[HSE06+D3] SiCl4 [C2/c, No. 15]: theoretical direct gap E_g,dir = 7.252 eV, median of the energy distribution of optical transitions = 12.13 eV
[r²SCAN+D3(BJ)] C52H32N6 [P-1], at 1 GPa (remark: doubtful: the cell isn't fully relaxed): volume per atom = 9.4 A^3/atom; vs measured: C52H32N6 (P-1) at ambient pressure: volume 10.63 Å³/atom (295 K, diffraction)